First-principles data

We ran DFT-PBE on a (100) film of RuCoGeSi (about 14 Å thick (on the ordered crystal's own axes), with Pd for the outermost Ge) and found that its DOS near E$_{F}$ (about ±0.2 eV) is 0.728 states/eV per atom, its spin polarisation near the Fermi level is -17.36 % and its maximum local spin moment is 1.177 Bohr magnetons.
We ran PBEsol+D3 on CuPt-ordered Ga$_{2}$PAs and found that its V/N is 21 Å^3/atom.
We ran PET-OMat-S (machine-learned potential) on NiFe in R-3m, no. 166 and found that its V/N is 11 Å^3/atom. Experimentally, NiFe (P4/mmm) has a volume of 11.49 Å³/atom (diffraction).
We ran TPSS on a neutral O vacancy (site 6 of 6) in SnSiGeO6 in P1 (27-atom cell) and found that its calculated largest gap near E$_{F}$ is 3.224 eV and its calculated HOMO-LUMO gap is 3.224 eV.
We ran DFT (LDA) on an ultrathin sheet of Hf$_{2}$ZrSSe$_{5}$ in Cm, no. 8 (2 layers) and found that its calculated electronic band gap is 0.5 eV.
We ran r2SCAN+rVV10 on a sheet of GeP in C2/m (2 layers) (remark: doubtful: the k-mesh, or the interpolation on it, may be too coarse) and found that its E$_{vac}$ − E$_{CBM}$ is 4.4 eV.
We ran DFT (r2SCAN) on Pd$_{5}$PtGe$_{3}$ in Amm2, no. 38 and found that its mean interatomic distance between palladium and its 10 nearest neighbouring atoms is 2.773 Å.
When a (001)-oriented slab of Ta$_{3}$N$_{5}$ (tantalum(V) nitride) (about 10 Å thick, with Sb for the outermost Ta) is calculated with HSE06@PBE, the calculated electronic band gap is 1.5 eV.
When the (11-20) surface of MgCdS2 in P3m1 (8.2 Å film) is calculated with PET-OMAD-S (machine-learned potential), the γ$_{surf}$ is 0.5 J/m^2.
When an ultrathin sheet of Hf$_{2}$S$_{3}$Se in Cm, no. 8 (1 layer) is calculated with PBE+D3(BJ), the average distance from each atom to its closest neighbor is 2.564 Å, the distance between the outermost atomic planes is 3.085 Å, the lattice parameter a is 3.644 Å and the cell parameter along the b axis is 6.305 Å.
We ran DFT-PBE on a neutral Ru vacancy (site 2 of 2) in WMoRu$_{6}$ in P-6m2, no. 187 (24-atom cell) and found that its DOS near E$_{F}$ (about ±0.4 eV) is 1.013 states/eV per atom.
We ran r2SCAN+D3(BJ) on an ultrathin sheet of rhombohedral bismuth triiodide (2 layers) and found that its E$_{vac}$ − E$_{VBM}$ is 6.7 eV. In experiments on BiI3 (R-3), the ionisation energy is 6 eV (film, ultraviolet photoelectron spectroscopy).
We ran MACE-MPA-0 (machine-learned potential) on HfTiGe$_{2}$O$_{8}$ in I-4m2, no. 119 and found that its V/N is 11 Å^3/atom.
We ran PBEsol+D3 on substitutional Sn on the In site (next to 1 In and 3 S) in In$_{3}$GaSe$_{2}$S$_{2}$ in P3m1, no. 156 (1 in 12) (remark: doubtful: the moment doesn't fit the electron count, so bands are partly filled on this k-mesh) and found that its cell spin magnetic moment is 0.627 Bohr magnetons and its maximum local spin moment is 0.111 Bohr magnetons.
We ran DFT-PBE on OsFe3B4 in Pm and found that its mean interatomic distance between iron and its 7 nearest neighbouring atoms is 2.196 Å.
We ran revPBE on a neutral C vacancy in HfZrC$_{2}$ in R-3m, no. 166 (28-atom cell, from the pure elements) (remark: doubtful: it includes the strain energy of another functional's geometry) and found that its energy of formation is 1.3 eV.
We ran Stillinger-Weber (force field) on CdZn$_{3}$S$_{3}$Te in Cm, no. 8 and found that its V/N is 23 Å^3/atom.
When substitutional S on the N site (next to 2 Hf and 4 Ti) in Hf$_{3}$TiC$_{2}$N$_{2}$ in P4mm, no. 99 (1 in 8) is calculated with AM05 (remark: doubtful: it includes the strain energy of another functional's geometry), the substitution energy is 1.5 eV.
We ran DFT-PBEsol on β-manganese monoboride and found that its V/N is 8 Å^3/atom. In the lab, it shows a volume of 8.58 Å³/atom (diffraction).
We ran DFT-PBE on the W$_{2}$Mo(001) surface in I4/mmm, no. 139 (9.5 Å film) and found that its DOS near E$_{F}$ (about ±0.2 eV) is 1.010 states/eV per atom.
When InGa2AlO6 in R3 is calculated with GW (G0W0@PBEsol), the calculated electronic band gap is 4.8 eV.
We ran PET-OMat-S (machine-learned potential) on substitutional Ag on the Mg site in CaMgF$_{4}$ in Cmmm, no. 65 (1 in 4) and found that its substitution energy is 7.0 eV.
We ran DFT-PBE on a (0001)-oriented slab of SiO$_{2}$ (silica) (about 7 Å thick, with Se for the outermost O) and found that its E$_{vac}$ − E$_{CBM}$ is 4.1 eV.
When a neutral Sb vacancy in Al$_{2}$AsSb in P3m1, no. 156 (36-atom cell) is calculated with DFT-PBEsol, the average outward relaxation of the first-neighbor shell around the defect is -0.182 Å and the maximum atomic displacement in the host lattice is 0.921 Å.